{"formula": "Co2RhAl3", "sg": "#65", "case": "at the lattice parameters of Ru2RhAl3", "xc": "HSE", "remark": "without LO-TO splitting", "top optical phonon [cm-1]": 333}
{"formula": "Ba2IrNiO6", "sg": "#139", "case": "at the lattice parameters of Sr2IrNiO6", "xc": "HSE", "largest spin moment on one atom [μB]": 1.786}
{"formula": "Ge3Si", "sg": "#187", "xc": "r²SCAN", "calculated band gap [eV]": 0.41}
{"formula": "cubic BAs", "sg": "#216", "case": "pressurized to 6 GPa", "measured": "BAs (cubic, F-43m) at ambient pressure: band gap = 1.81 eV", "xc": "HSE", "calculated band gap [eV]": 1.82}
{"formula": "Ruddlesden-Popper Ba2SnO4", "sg": "#139", "case": "-0.8% biaxial strain parallel to (001)", "xc": "DD-RSH-CAM", "calculated band gap [eV]": 5.81}
{"formula": "PdSb2", "sg": "#58", "case": "uniaxially strained by -2.4% along [010]", "measured": "unstrained PdSb2 (Pa-3): volume = 22.45 Å³/atom (diffraction)", "xc": "GGA-PBEsol", "volume [Å³/atom]": 23.2}
{"formula": "Ti4Ru", "sg": "I4/m", "xc": "MACE-MPA-0 (machine-learned potential)", "remark": "without LO-TO splitting", "top optical phonon [cm-1]": 243}
{"formula": "CaLaS2", "sg": "#123", "xc": "GGA-PBEsol", "volume [Å³/atom]": 23.6}
{"formula": "CsK2CeCl6", "sg": "R3", "xc": "MACE-MPA-0 (machine-learned potential)", "bulk modulus [GPa]": 11}
{"formula": "MgZn7O8", "sg": "#156", "xc": "GGA-PBEsol", "volume [Å³/atom]": 11.8}
{"formula": "Ti4CN3", "sg": "#10", "xc": "HSE12", "calculated band gap [eV]": 0.00}
{"formula": "HfZnAl2", "sg": "#139", "case": "at the lattice parameters of TaZnAl2", "xc": "BEEF-vdW", "calculated band gap [eV]": 0.00}